{"formula": "ordered Sn0.5Si0.25Ge0.25Se1.5S0.5", "case": "ultrathin sheet", "xc": "PBEsol+D3(BJ)", "energy of formation [eV per atom]": -0.25}
{"formula": "LiNbO3", "sg": "C2/m", "xc": "GGA-PBEsol", "remark": "doubtful: it includes the strain energy of another functional's geometry", "energy of formation [eV per atom]": -2.59, "experiment": "LiNbO3 (rhombohedral, R3c): formation enthalpy = -1342 kJ/mol (powder, 298 K, oxide melt solution calorimetry with thermochemical cycle)"}
{"formula": "Si2SnGe", "sg": "P31m", "xc": "r²SCAN", "energy of formation [eV per atom]": 0.09}
{"formula": "orthorhombic ordered Cd0.75Zn0.25S", "sg": "Pmm2, #25", "xc": "revTPSS", "remark": "doubtful: it includes the strain energy of another functional's geometry", "energy of formation [eV per atom]": -0.60}
{"formula": "cubic SnPb3Se4", "sg": "Pm-3m, #221", "xc": "TPSS", "energy of formation [eV per atom]": -0.55}
{"formula": "β-indium monoselenide", "xc": "PBE+D3(BJ)", "energy of formation [eV per atom]": -0.48, "experiment": "InSe (phase not stated): formation enthalpy = -0.607 eV/atom (298 K)"}
{"formula": "cubic ordered Al0.75In0.25Sb", "sg": "P-43m, #215", "xc": "PET-OMAD-S (machine-learned potential)", "energy of formation [eV per atom]": -0.10}
{"formula": "monoclinic ordered Hf0.5Zr0.5O2", "sg": "P2_1/c, #14", "xc": "GGA-PBE", "energy of formation [eV per atom]": -3.41}
{"formula": "NaLaHf2O6", "sg": "I-42m", "xc": "GGA-PBEsol", "energy of formation [eV per atom]": -3.36}
{"formula": "tetragonal ordered PbS0.5Se0.5", "sg": "P4/nmm, #129", "xc": "GGA-PBEsol", "energy of formation [eV per atom]": -0.54}
{"formula": "trigonal ordered TiMo0.75W0.25CN", "sg": "P3m1, #156", "xc": "GGA-PBE", "energy of formation [eV per atom]": -0.68}
{"formula": "rhombohedral ordered InSb0.125P0.375As0.5", "sg": "R3m, #160", "xc": "PET-OMAD-S (machine-learned potential)", "energy of formation [eV per atom]": -0.17}